formula & symmetry & case & functional & remark & result & experimental value \\
\hline
BiSbSe$_2$Te & - & neutral selenium-on-tellurium antisite defect (next to 2 Bi and 4 Sb) in a sheet, 20-atom host supercell & LDA & - & electron affinity (EA) 5.19 eV & - \\
BeTeO4 & I-4 & B substituting for Be, 1 in 5 & MACE-MPA-0 (machine-learned potential) & - & energy of substitution -0.07 eV & - \\
AsSbS$_3$ & C2/m, monoclinic & - & PET-OMat-S+D3(BJ) (machine-learned potential) & - & B$_0$ 25 GPa & - \\
GaInO$_3$ & Cm, monoclinic & - & r2SCAN & doubtful: it includes the strain energy of another functional's geometry & ΔE$_f$ -1.88 eV atom⁻¹ & - \\
MgHf & P$\bar{6}$m2, hexagonal & (11$\bar{2}$0)-oriented surface, t$_{film}$ = 6.1 Å & PBE & - & calculated band-gap energy 0.00 eV & - \\
Li$_4$NI & R$\bar{3}$m, rhombohedral & - & PBE & - & stiffness matrix element C13 14.17 GPa; stiffness matrix element C33 65.38 GPa; stiffness matrix element C44 22.33 GPa & - \\
BaGeO3 & P63/mmc & - & SevenNet-0 (machine-learned potential) & - & mean atomic volume 14.8 Å³ per atom & - \\
Mg$_6$Sb$_2$PAs & C2/m, monoclinic & - & PET-OMat-S (machine-learned potential) & - & ΔE$_f$ -0.36 eV atom⁻¹ & - \\
WMoSe$_4$ & C2/m, monoclinic & - & PBE+D3(BJ) & - & ΔE$_f$ -0.62 eV atom⁻¹ & - \\
CsRbO2 & Imm2 & (100) surface, 10.5 Å film & PBE+D4 & - & ionisation energy 1.95 eV & - \\
In$_5$AlP$_2$As$_3$Sb & Cm, monoclinic & - & PBEsol & - & mean atomic volume 27.2 Å³ per atom & - \\
Mo & Im$\bar{3}$m, cubic & substitutional vanadium atom, site fraction 1/32 & r2SCAN & - & a-axis length 3.150 Å; average distance from the dopant site to its 8 nearest neighbors 2.715 Å; atomic volume change ΔΩ/Ω$_0$ -0.467 % & - \\
TiHf$_2$SiO$_8$ & I$\bar{4}$m2, tetragonal & - & PBEsol & - & mean atomic volume 11.3 Å³ per atom & - \\
In$_3$P$_2$As & P3m1, trigonal & (11$\bar{2}$0)-oriented surface, t$_{film}$ = 4.2 Å & r2SCAN & - & calculated band-gap energy 2.02 eV & - \\
Al$_4$SbAs$_2$P & P$\bar{4}$2m, tetragonal & - & PBEsol & doubtful: it includes the strain energy of another functional's geometry & formation energy referenced to the P$\bar{4}$3m phases of Al$_4$Sb$_3$P and Al$_4$As$_3$P 20.83 meV atom⁻¹ & - \\
tetragonal GeO$_2$ & - & (001)-oriented surface, t$_{film}$ = 4.3 Å & PBE & - & ionisation energy 6.65 eV & - \\
cubic perovskite NiKF$_3$ & Pm$\bar{3}$m, cubic & substitutional iron impurity at the nickel site, site fraction 1/6 & PBE & - & a-axis length 4.076 Å; average distance from the dopant site to its 6 nearest neighbors 2.038 Å; atomic volume change ΔΩ/Ω$_0$ 1.429 % & - \\
Al2AsSb & R3m & neutral As vacancy, 28-atom cell, from the pure elements & PBE+D3 & doubtful: it includes the strain energy of another functional's geometry & E$_{form}$ 3.97 eV & - \\
Sn$_2$ZnMg$_3$O$_8$ & R$\bar{3}$m, rhombohedral & - & MACE-MPA-0 (machine-learned potential) & - & G$_{Hill}$ 63.72 GPa; VRH-averaged elastic modulus E 167.4 GPa; highest zone-center phonon frequency of the computed cell 662.3 1/cm; formation energy referenced to the Fd$\bar{3}$m phases of Zn$_2$SnO$_4$ and Mg$_2$SnO$_4$ -4.887 meV atom⁻¹; Poisson's ratio ν$_H$ in the Hill approximation 0.313; longitudinal wave velocity of the polycrystalline aggregate 6.778 km s⁻¹ & - \\
TiV3O8 & Cm & - & PBE & - & average DOS within approximately ±0.4 eV of the Fermi level 0.402 states/eV per atom; spin polarization around the Fermi energy 91.73 %; largest local magnetic moment (spin contribution) 0.837 μB; formation energy referenced to the C2/m phases of VO$_2$ and TiO$_2$ 20.04 meV atom⁻¹ & - \\
zinc-blende ZnSe & F-43m & (110) surface, 10.1 Å film & HSE06 & - & ionisation energy 6.34 eV & ionisation energy = 6.82 eV ((110) face) \\
Cd$_4$SO$_3$ & Pm$\bar{3}$m, cubic & - & MACE-MPA-0 (machine-learned potential) & - & G$_{Hill}$ 40.91 GPa; VRH-averaged elastic modulus E 109.8 GPa; highest zone-center phonon frequency of the computed cell 352.3 1/cm; Poisson's ratio ν$_H$ in the Hill approximation 0.342; longitudinal wave velocity of the polycrystalline aggregate 4.867 km s⁻¹; polycrystalline shear wave velocity 2.388 km s⁻¹ & - \\
Bi$_2$ScLiO$_7$ & C2, monoclinic & substitutional nitrogen impurity at the oxygen site (site 3 of 4), x_N = 14.3% & PBE & - & unit-cell edge length c 5.489 Å; average distance from the dopant site to its 2 nearest neighbors 2.229 Å & - \\
PtSnZr$_2$S$_8$ & C2/m, monoclinic & sheet, 2-layer & r²SCAN+D3(BJ) & - & average distance from each atom to its closest neighbor 2.466 Å; thickness t measured between outermost atomic centres 8.804 Å; average interlayer distance d 5.808 Å & - \\
MoSi2-type CuHf$_2$ & I4/mmm, tetragonal & neutral hafnium-on-copper antisite defect, (001)-oriented, in-plane biaxial strain of -0.8%, supercell size 27 atoms & rev-vdW-DF2 & - & average DOS within approximately ±0.4 eV of the Fermi level 0.775 states/eV per atom & - \\
Pb2SSe & R-3m & (11-20) surface, 8.6 Å film & PBEsol & - & electron affinity (EA) 3.38 eV & - \\
Zn$_2$MgTe$_3$ & Imm2, orthorhombic & (100)-oriented surface, t$_{film}$ = 8.7 Å & HSE06@PBE & - & calculated lowest direct band-gap energy E$_{dir}$ 2.869 eV & - \\
PdPtGeSi & Pmc2$_1$, orthorhombic & neutral native platinum interstitial, 32-atom host supercell & r²SCAN+SOC & - & average DOS within approximately ±0.4 eV of the Fermi level 0.259 states/eV per atom & - \\
Pb$_6$S$_5$Se & C2/m, monoclinic & (100)-oriented surface, t$_{film}$ = 6.4 Å & RPBE & - & electron affinity (EA) 4.07 eV & - \\
Ga2Al2AsSb3 & Cm & - & r²SCAN+rVV10 & doubtful: it includes the strain energy of another functional's geometry & ΔE$_f$ -0.27 eV atom⁻¹ & - \\
GeSi$_3$ & Pmn2$_1$, orthorhombic & - & PET-OMAD-S (machine-learned potential) & - & mean atomic volume 20.6 Å³ per atom & - \\
chalcopyrite InCuSe$_2$ & I$\bar{4}$2d, tetragonal & - & PBEsol & - & a-axis length 5.767 Å; unit-cell edge length c 11.61 Å; density 5.785 g/cc; average distance from each atom to its closest neighbor 2.452 Å; minimum nearest-neighbour distance 2.396 Å & a = 5.789, c = 11.612 Å (chalcopyrite, 298 K), density = 5.77 g/cm³ (chalcopyrite) \\